Simulation summary

Ti₂Nb₂CoAl₇ [Imm2, orthorhombic] | SevenNet-l3i5 (machine-learned potential) | mean atomic volume: 15.4 Å^3/atom
Zr₃Co₂Cu [Cmmm, orthorhombic] | SevenNet-l3i5 (machine-learned potential) | mean atomic volume: 16.5 Å^3/atom
Sc₂Pd₂Pb [P4/mbm, tetragonal], ε_biax = -3% in the (110) plane | PET-OMAD-S (machine-learned potential) | mean atomic volume: 18.5 Å^3/atom
Zr₅Se₃S [Cm, monoclinic] | optPBE-vdW | mean atomic volume: 22.0 Å^3/atom
La₅Pb₂O₁₂ [C2/m, monoclinic] | SevenNet-0 (machine-learned potential) | mean atomic volume: 16.7 Å^3/atom
Zr₅Al₂C₃ [R-3m, rhombohedral] | r2SCAN meta-GGA | mean atomic volume: 16.6 Å^3/atom
MgZnMo2As4 [P-3m1] | DFT (PBEsol) | mean atomic volume: 17.4 Å^3/atom
GdOCl [P4/nmm], +3% uniaxial strain along [001] | DFT (PBEsol) | mean atomic volume: 17.1 Å^3/atom
Mg₂Zn₄Se₅Te [Cm, monoclinic], ε_biax = -1% in the (100) plane | HSE06 hybrid DFT | mean atomic volume: 24.8 Å^3/atom
CoAl₂SO₈ [Cmmm, orthorhombic], ε_biax = +1.6% in the (001) plane | r2SCAN meta-GGA | mean atomic volume: 8.6 Å^3/atom
WCo [Pmma] | DFT (PBEsol) | mean atomic volume: 12.7 Å^3/atom
HfTiGe₂O₈ [I-4, tetragonal], ε_biax = +1.6% in the (001) plane | rSCAN | mean atomic volume: 10.1 Å^3/atom
ZrV₂Ti₃Ge₂Si [Amm2, orthorhombic] | MACE-MPA-0 (machine-learned potential) | mean atomic volume: 16.1 Å^3/atom
In₄SiC₄ [P6₃mc, hexagonal] | DFT (PBEsol) | mean atomic volume: 15.4 Å^3/atom
Fe₄Pd₄Pt₅ [I4/m, tetragonal] | PET-OMat-S (machine-learned potential) | mean atomic volume: 14.6 Å^3/atom
CaYB2O6 [R-3] | r2SCAN meta-GGA | mean atomic volume: 12.3 Å^3/atom
BeGa₂Te₄ [I-4, tetragonal], ε_biax = +2% in the (001) plane | HSE06 hybrid DFT | mean atomic volume: 29.4 Å^3/atom
Ge₃Sc₂Se₃Te₃ [R3m, rhombohedral] | rev-vdW-DF2 | mean atomic volume: 26.3 Å^3/atom
ordered ZnS₀.₇₅Te₀.₂₅ [Pm, monoclinic] | PET-OMat-S (machine-learned potential) | mean atomic volume: 22.4 Å^3/atom
LaGdNi4Ga2 [P-6m2] | DFT (PBEsol) | mean atomic volume: 16.9 Å^3/atom
rock-salt HfN [Fm-3m] | MACE-MPA-0 (machine-learned potential) | mean atomic volume: 11.6 Å^3/atom [experiment: volume 11.53 Å³/atom (diffraction)]
BeCu₂SiSe₄ [Pmm2, orthorhombic] | r2SCAN meta-GGA | mean atomic volume: 19.8 Å^3/atom
AgSn [Pm-3m] | DFT (PBEsol) | mean atomic volume: 21.3 Å^3/atom
Nb4MnCrB4 [P4/m] | r2SCAN meta-GGA | mean atomic volume: 11.3 Å^3/atom
Mn₂Ni₃ [R-3m, rhombohedral] | DFT (PBEsol) | mean atomic volume: 10.3 Å^3/atom
RuNiCu₃Al₅ [P4mm, tetragonal] | r2SCAN meta-GGA | mean atomic volume: 12.8 Å^3/atom
C4H3Cl2NS [P21/c], at 3 GPa | DFT-LDA | mean atomic volume: 11.4 Å^3/atom [experiment: C4H3Cl2NS (P21/c) at ambient pressure: volume 15.05 Å³/atom (293 K, diffraction)]
TaCu [Cmcm, orthorhombic] | HSE06 hybrid DFT | mean atomic volume: 15.0 Å^3/atom
SnZnGe₂O₆ [R3, rhombohedral], R3 ordered phase, 100% dissimilar pairs | SevenNet-l3i5 (machine-learned potential) | mean atomic volume: 11.0 Å^3/atom
β-MgMoO₄, ε_biax = -0.75% in the (001) plane | HSE06 hybrid DFT | mean atomic volume: 13.3 Å^3/atom [experiment: unstrained MgMoO4 (C2/m): volume 13.23 Å³/atom (293 K, diffraction)]
ScCuNiGe₂ [I-4m2, tetragonal] | MACE-MPA-0 (machine-learned potential) | mean atomic volume: 15.5 Å^3/atom
AsPTe3 [C2/m] | HSE06+D3(BJ) | mean atomic volume: 25.0 Å^3/atom